In experiments on HfSiO4 (I41/amd), the highest zone-centre phonon is 1022 cm⁻¹ (powder, Raman spectroscopy). DFT (r2SCAN) predicts that tetragonal hafnium orthosilicate (HfSiO<sub>4</sub>) (P4/nbm) (remark: without LO-TO splitting) has a highest Γ-point phonon frequency of 920 1/cm. DFT (PBEsol) predicts that rhombohedral Cd<sub>4</sub>S<sub>3</sub>Se (R3m) has an atomic volume of 25.5 A^3/atom. hybrid DFT (HSE06) gives orthorhombic Nb<sub>5</sub>Ag (Cmmm) (uniaxial strain ∥ [100]: +3%, transverse dimensions constant) a calculated bandgap of 0.00 eV. r2SCANh predicts that tetragonal SrCuTeF (P4/nmm) (ε_[100] = +1.2%, uniaxial) has a calculated bandgap of 2.42 eV. MS1 predicts that TaSb2 (I4/mmm) (on the lattice of HfSb2) (remark: doubtful) has a Fermi-surface average of v<sub>F</sub> of 7.461 10⁵ m/s. HSE06+D3(BJ) gives monoclinic AgAsCO (P2<sub>1</sub>/m) a calculated smallest direct gap of 2.366 eV. hybrid DFT (HSE06) predicts that Heusler HfPd2Sn (Fm-3m) (+1.6% biaxial strain in the (001) plane) has an atomic volume of 17.6 A^3/atom. rVV10 gives TlCdFBr2 (P21/m) an average electron effective mass of 0.55 m_e.